Compound; Symmetry; Case; Functional; Remark; Result; measured
LiSmPd2P2; P-3m1; -1.2% [1-100] uniaxial strain; GGA-PBEsol; -; "DOS within ~0.2 eV of EF 1.670 states/eV per atom; spin polarization P close to the Fermi level 71.12 %; max. atomic spin moment ms 5.311 Bohr magnetons; energy difference ΔE with respect to the unstrained lattice 0.942 meV per atom; applied uniaxial stress (σ > 0 for tension) -1.490 GPa"; -
Mg2SnCdTe4; C2/m; -; r2SCAN meta-GGA; without LO-TO splitting; highest optical phonon frequency at Γ 208 cm-1; -
Ga4Al2AsSb5; C2; biaxially strained by +1% in the (001) plane, cell otherwise fixed; TASK; -; calculated minimum vertical band gap 1.188 eV; -
TiMo2Si2C5; P3m1; -; DFT-LDA; -; DOS within ~0.2 eV of EF 0.436 states/eV per atom; -
γ-TiAl; -; -; SCAN+rVV10; -; ΔEf -0.44 eV per atom; formation enthalpy = -72.7 kJ/mol
Co3PdNi4; C2/m; -; EAM (force field); -; compression modulus 172 GPa; -
V3MnGa2C2; P-6m2; -; GGA-PBEsol; -; net magnetization 0.21 μB per atom; -
TlInMnSnI6; R3; -; GGA-PBEsol; -; me* 0.68 m_0; -
Ga3Sb4BN8; P3m1; -; PET-OMat-S (machine-learned potential); without LO-TO splitting; highest optical phonon frequency at Γ 936 cm-1; -
LaSO; Cmce; -; evGW0@PBEsol; -; calculated bandgap energy 3.20 eV; band gap = 2.56 eV (powder, diffuse reflectance)
CaCd5Se6; C2/m; -; HSE06 hybrid DFT; -; calculated minimum vertical band gap 1.304 eV; -
BaAuO2; Cmmm; -; DFT-LDA; doubtful: it includes the strain energy of another functional's geometry; ΔEf -1.54 eV per atom; -